## GePS2Zr2 (P-4m2, No. 115)
r²SCAN results
compression modulus: 126 GPa

## HgSb2(0001) surface (P-3m1, No. 164)
r2SCAN+rVV10 results
surface energy per unit area: 0.44 J/m2

## CaO6RuSrY (Pc, No. 7)
r²SCAN results
total magnetic moment per atom: 0.00 μ_B/atom

## As3CsRh4Zn (P4/mmm, No. 123)
r2SCAN+rVV10 results
formation enthalpy: -0.51 eV atom⁻¹

## AsInTeZn (R3m, No. 160)
r2SCAN+rVV10 results
modulus of rigidity (G): 26 GPa
Young modulus: 67 GPa

## AsCuTe(100) surface (Pnma, No. 62)
RPBE results
remark: on (100), next to Cu and Te
RPBE activation energy for O2 dissociation from the gas phase: 1.05 eV

## LaInTe2 (R-3m)
r2SCAN+rVV10 results
compression modulus: 30 GPa

## Na2S·5H2O (Cmcm, No. 63)
HSE results
calculated direct band gap: 4.75 eV

## AgSbO3 (C2/m)
HSE results
calculated direct band gap: 1.71 eV
observed: AgSbO3 (Fd-3m): band gap = 2.3 eV (powder, spectroscopic ellipsometry)

## O11Ta2Te2 (P21/c, No. 14), neutral O vacancy, O-rich
r²SCAN results
formation energy E_f: 2.36 eV

## Ag2Al2S3Se (C2, No. 5)
HSE results
total magnetic moment per atom: 0.00 μ_B/atom

## Lu8O11 (Cc, No. 9)
GGA-PBEsol results
total magnetic moment per atom: 0.00 μ_B/atom

## Tl8Al4Si2Te3Se11 (P1)
HSE results
calculated direct band gap: 1.95 eV
calculated electronic band gap E_g with SOC included: 1.58 eV

## L10 HgPt(201) surface
r²SCAN results
work function: 4.39 eV

## B20 GeRu(111) surface (P213, No. 198)
r²SCAN results
remark: may be polar
surface energy per unit area: 1.94 J/m2

## InCl (Cmcm), (112) surface
r2SCAN+rVV10 results
surface energy per unit area: 0.23 J/m2

## AlBa3H2NO3 (Fmm2, No. 42)
HSE results
calculated energy band gap: 4.46 eV

## potassium bismuth disulfide (KBiS2) (Fd-3m, No. 227)
G0W0 from r2SCAN (with r2SCAN's spin-orbit coupling added) results
calculated lowest direct energy gap at the G0W0 level including spin–orbit interaction: 2.08 eV
calculated energy of the minimum direct gap above E_g in G₀W₀ with SO coupling: 0.22 eV

## Ge11ISc16 (P-4, No. 81)
r²SCAN results
formation enthalpy: -0.88 eV atom⁻¹

## BiO6Sb3 (P-1, No. 2)
r²SCAN results
volumetric mass density: 6.42 g/cm3
E_compound − E_competing phases: 10 meV per atom
cohesive energy: 4.08 eV atom⁻¹

## B24CeCo35GaY11 (Amm2, No. 38)
r²SCAN results
formation enthalpy: -0.39 eV atom⁻¹

## La2S2Se (Pnma, No. 62)
r²SCAN results
compression modulus: 71 GPa

## AcNaSeTe (R3m, No. 160)
HSE results
calculated direct band gap: 3.19 eV
calculated electronic band gap E_g with SOC included: 2.35 eV

## BiC4Ti5 (P63/mmc, No. 194)
r²SCAN results
formation enthalpy: -0.81 eV atom⁻¹